C15 CeNi2: theory against experiment

Volume. Calculations give 15.05 Å³/atom with r2SCAN and 15.52 Å³/atom with PBE. Measurements give 15.87 Å³/atom (diffraction) and 15.71 Å³/atom (diffraction).

Band gap. Calculations give 0.00 eV with PBE and 0.00 eV with r2SCAN. Experiment gives 0 eV (Laves, a metal, no gap).

Debye temperature. Calculations give 293 K with r2SCAN. In the lab it is 227 K.

Lattice constant a. Calculations give 7.062 Å with PBEsol and 7.119 Å with r2SCAN. Measurements give 7.202 Å (C15 Cu2Mg type) and 7.19 Å (Cu2Mg type (C15)).